BaKAuF6 [C2] (on the lattice of BaAgAuF6) was studied in HSE03 (remark: doubtful: this method may have relaxed the cell to another structure than the given one), where its computed energy gap equals 3.25 eV. AuCu2SbS4 [I-42m] (+1% uniaxial strain along [001]) was studied in HSEsol, where its volume per atom equals 20.2 A^3/atom. trigonal elemental selenium [P3121, #152] (biaxial ε_∥ = -3%, (10-10) plane) was studied in LDA, where its computed min. direct gap equals 1.276 eV. Experiment gives unstrained Se (P3221) a smallest direct gap of 1.95 eV (at an unstated temperature). Within PBE0-1/3, Cd5S2Te3 [Imm2] is found to have a computed energy gap of 2.31 eV. Within HISS, Mg3PtAu2 [P4/mmm] is found to have a volume per atom of 16.9 A^3/atom. Mo1 Ta4 [R-3m, #166] was studied in LDA, where its volume per atom equals 16.7 A^3/atom. indium(II) oxide [I4/mmm, #139] (under an applied pressure of 2 GPa) was studied in PBEsol, where its volume per atom equals 17.6 A^3/atom. Within PBE0, Be1 Cd1 O4 Zn2 [I-42m, #121] is found to have a lowest zone-centre optic mode frequency (negative when imaginary) of 126.8 cm-1. Within HISS, Ag2 Cu1 Te4 V1 [P-42m, #111] (remark: doubtful) is found to have a hole conductivity effective mass (directional harmonic mean) of 0.634 m_e. Mo1 V2 [Fd-3m, #227] was studied in HSE06, where its electronic DOS in a window of about ±0.2 eV centered on the Fermi energy equals 0.379 states/eV per atom. Sr2Ca2Mg2AsP3 [Cm] was studied in HISS, where its computed energy gap equals 2.07 eV. Within PBEsol, Zr3Ge [Pm-3m] is found to have a computed energy gap of 0.00 eV. In experiments on Zr3Ge (tP32 (Ti3P), P42/n), the band gap is 0 eV (a metal, no gap). Within optB88-vdW, P2 V1 W1 [Imm2, #44] is found to have an electronic DOS in a window of about ±0.2 eV centered on the Fermi energy of 0.532 states/eV per atom and a mean carrier speed at the Fermi energy of 3.709 10⁵ m/s. Within LDA, ordered Cd0.5Mg0.5S0.5Se0.5 [R3m, #160] (biaxial ε_∥ = +0.75%, (0001) plane) is found to have a volume per atom of 24.8 A^3/atom. Zn1 Zr1 [P-3m1, #164] was studied in PBEsol, where its computed energy gap equals 0.00 eV. NaIrS2 [P3m1] was studied in PBEsol (remark: doubtful), where its one-third of the trace of the high-frequency dielectric tensor equals 9.540 and its n_avg (long-wavelength limit, mean over directions) equals 3.089.